DFT results

Compound & Symmetry & System & Functional & Result & measured \\
\hline
Ga₂AlInAs₂BiSb & Pm & - & GGA-PBEsol & bulk modulus B0 54 GPa & - \\
NiRuCuAl & F-43m & - & GGA-PBEsol & electronic density of states near the Fermi level (within about 0.4 eV) 1.071 states/eV per atom; spin polarisation near the Fermi level -30.85 %; maximum local spin moment 0.446 μB & - \\
Nb₃W₃C₅ & Cm & - & GGA-PBEsol & electronic density of states near the Fermi level (within about 0.4 eV) 0.419 states/eV per atom & - \\
Ge5SSe2Te2 & Cm & - & GLLB-SC & electron effective mass m* 0.14 m_0 & - \\
wurtzite beryllium monoxide & - & (10-10) face, 11.7 Å film & GGA-PBE & E_surf 1.87 J m⁻² & - \\
In₅Al₂N₇ & C2 & neutral indium vacancy (V_In) (site 1 of 3), 28-atom cell, from the pure elements & GGA-PBEsol & E_f 6.03 eV & - \\
gadolinium oxyselenide & I4/mmm & - & MACE-MPA-0 (machine-learned potential) & atomic volume 18.5 Å^3/atom & Gd2O2Se (P-3m1): volume 17.81 Å³/atom (diffraction) \\
Zn4TeSeS2 & P-42m & - & GGA-PBEsol & bulk modulus B0 66 GPa & - \\
Zr4TiC5 & C2/m & (100) surface, 9.5 Å film & PET-MAD-S 1.6 (machine-learned potential) & E_surf 3.86 J m⁻² & - \\
MgZr₂O₅ & Cmcm & (001) face, 5.2 Å film & SevenNet-l3i5 (machine-learned potential) & E_surf 1.44 J m⁻² & - \\
AlB₃As₄ & P-43m & - & GGA-PBE & aggregate compressional wave velocity VP 6.844 km s⁻¹; vt (polycrystal) 4.223 km s⁻¹; θD^el 546.8 K & - \\
B2NP & R3m & (11-20) surface, 5.8 Å film & GGA-PBEsol & E_surf 0.21 J m⁻² & - \\